Computed values

When B₂FLi₃O₄ [P2₁] is calculated with r²SCAN, the magnetization M is 0.00 μB per atom. When Mn₆Na₅O₃₆Pd₁₂ [P2/m] is calculated with r2SCAN+U (remark: the magnetic order is undecided), the magnetization M is 0.39 μB per atom. When Pb₃(AsO₄)₂ (lead(II) arsenate) [C2] is calculated with GGA-PBE, the magnetization M is 0.00 μB per atom. When NiO₃Pt [R3̄] is calculated with r²SCAN, the magnetization M is 0.00 μB per atom. We ran r2SCAN+U+rVV10 on F₈MnSb [C2] and found that its magnetization M is 0.00 μB per atom. We ran r²SCAN on CaCu₄Ge₂ [I4/mcm] and found that its magnetization M is 0.00 μB per atom. When KPt₄Tm [F4̄3m] is calculated with r²SCAN (remark: 4f moments left out), the magnetization M is 0.00 μB per atom. We ran r²SCAN on Mg3WO6 [R3] and found that its magnetization M is 0.00 μB per atom. We ran r2SCAN+rVV10 on hexagonal GaTe [P63/mmc] and found that its magnetization M is 0.00 μB per atom. We ran r2SCAN+rVV10 on Cl₉Tl₅V₂ [F222] and found that its magnetization M is 0.00 μB per atom. We ran r2SCAN+rVV10 on LuOSTl [P6₃mc] and found that its magnetization M is 0.00 μB per atom. We ran r2SCAN+rVV10 on Ca(IO3)2 [P-3] and found that its magnetization M is 0.00 μB per atom. We ran r²SCAN on Br₄Ca₂Cl₃Cs₃ [I4/mmm] and found that its magnetization M is 0.00 μB per atom. When CNU₂ [I4₁/amd] is calculated with r2SCAN+rVV10, the magnetization M is 0.70 μB per atom. We ran GGA-PBE on ClLu₃O₄ [Cmcm] and found that its magnetization M is 0.00 μB per atom. When AsIn₂Sb [Pmc2₁] is calculated with HSE06+D3, the magnetization M is 0.00 μB per atom. When AgNO₃ (silver nitrate) [Pnma] is calculated with GGA-PBEsol, the magnetization M is 0.00 μB per atom. We ran r²SCAN on MnNiSb [R-3m] and found that its magnetization M is 1.39 μB per atom. Experimentally, MnNiSb (F-43m) has a saturation moment per atom of 1.283 μB. We ran HSE on lithium tungstate-IV and found that its magnetization M is 0.00 μB per atom. When wurtzite manganese(II) oxide [P6₃mc] is calculated with PBE+U, the magnetization M is 0.00 μB per atom. We ran r2SCAN+U on Cs₂F₆MgMn [R3m] and found that its magnetization M is 0.00 μB per atom. We ran r²SCAN on O₄PtRb₂Sr [P2/c] and found that its magnetization M is 0.00 μB per atom. We ran r²SCAN on Bi₄PdRh [I422] and found that its magnetization M is 0.00 μB per atom. When Ag₃BiSe₃ [R3c] is calculated with r2SCAN+rVV10, the magnetization M is 0.00 μB per atom. We ran r²SCAN on Ba₂Cu₂O₇PrTl [P4/mmm] (remark: 4f moments left out) and found that its magnetization M is 0.00 μB per atom. We ran r²SCAN on AuBF₄ [Ccc2] and found that its magnetization M is 0.00 μB per atom. When Br₆Se₂Zr₃ [P3̄m1] is calculated with r2SCAN+rVV10 (remark: the magnetic order is undecided), the magnetization M is 0.09 μB per atom. We ran r²SCAN on Cu₂LiP₂Y [P3̄m1] and found that its magnetization M is 0.00 μB per atom. We ran r²SCAN on InLiSn₅ [I4̄m2] and found that its magnetization M is 0.00 μB per atom. When ScBe2CN [P3m1] is calculated with r²SCAN, the magnetization M is 0.00 μB per atom. When CoRh₂Zn [P4/mmm] is calculated with r²SCAN, the magnetization M is 0.96 μB per atom. When LuThPt2 [Pmmn] is calculated with r²SCAN, the magnetization M is 0.00 μB per atom.